First-principles data

Au2Ag (I4/mmm) by GGA-PBEsol => volume 17 Å3/atom
ordered Ba0.5Ca0.5Te2 (P4/nbm) by PET-MAD-S 1.6 (machine-learned potential) => volume 35 Å3/atom
Zr2TiTe6 (C2/m) by r2SCAN+D3(BJ) => volume 30 Å3/atom
Mg4Cd2Y3Ag3 (Imm2) by GGA-PBEsol => volume 21 Å3/atom
Hf2TiSnS4Se4 (C2/m) by r2SCAN+D3(BJ) => volume 23 Å3/atom
CaZnSi2N4 (I-4) by WC => volume 11 Å3/atom
AgSbH5F (I4mm) by GGA-PBEsol => volume 13 Å3/atom
Nb6CuAsP (P-6) by HSE => volume 16 Å3/atom
PbCuF4 (C2/m) by GGA-PBEsol => volume 15 Å3/atom
In2Ga3AlP4Sb2 (Cm) by SOGGA => volume 24 Å3/atom
ordered Sn0.5Ge0.5O2 (C2/m) by HSE => volume 13 Å3/atom
Y2FeAl6 (Fm-3m) by HSE (remark: doubtful) => volume 19 Å3/atom
SrPd (C2/m) by GGA-PBEsol => volume 33 Å3/atom
Y5HfN6 (C2/m) by PET-OMAD-S (machine-learned potential) => volume 14 Å3/atom
Pb2CGe (R3m) by PET-OMat-S (machine-learned potential) => volume 26 Å3/atom
Pd12Al3Cd (Im-3m) by mBEEF => volume 15 Å3/atom
Ca9Te2SeC9 (P-62m) by r²SCAN => volume 20 Å3/atom
Rh2Ni2Cu3 (C2/m) by GGA-PBEsol => volume 12 Å3/atom
LiTiRhPb (F-43m) by MACE-MPA-0+D3(BJ) (machine-learned potential) => volume 16 Å3/atom
W2MoS4Te2 (Cm) by r2SCAN+D3(BJ) => volume 20 Å3/atom
Ta3NbV (C2/m) by r²SCAN => volume 17 Å3/atom
Zr2NiS4 (Cm) by r2SCAN+rVV10 => volume 19 Å3/atom
ordered Hf1.5Zr0.5O (C2/m) by r2SCAN+rVV10 => volume 15 Å3/atom
Mg2YAg (F-43m) by SevenNet-0 (machine-learned potential) => volume 23 Å3/atom
Sc5SnTe5 (C2/m) by GGA-PBEsol => volume 26 Å3/atom
FrKCl2 (R-3m) by r²SCAN => volume 38 Å3/atom
Po (Pm-3m) by GGA-PBEsol => volume 36 Å3/atom [experimental value: volume 37.43 Å³/atom (283 K, diffraction)]
Ir2Co4Pt (C2) by r²SCAN => volume 13 Å3/atom
K2IrCl2Br4 (C2/m) by GGA-PBEsol => volume 28 Å3/atom
HfTe5 (Cm) by HSE06+D3 => volume 33 Å3/atom [experimental value: HfTe5 (Cmcm): volume 32.95 Å³/atom (diffraction)]
ordered CoSeBr0.5Cl0.5 (P-1) by rVV10 (remark: doubtful: it relaxed to a cell whose proportions differ from the given one's by over 8%) => volume 20 Å3/atom
CaIn2S4 (I422) by PET-MAD-S 1.6+D3(BJ) (machine-learned potential) => volume 24 Å3/atom [experimental value: CaIn2S4 (Fd-3m): volume 22.33 Å³/atom (diffraction)]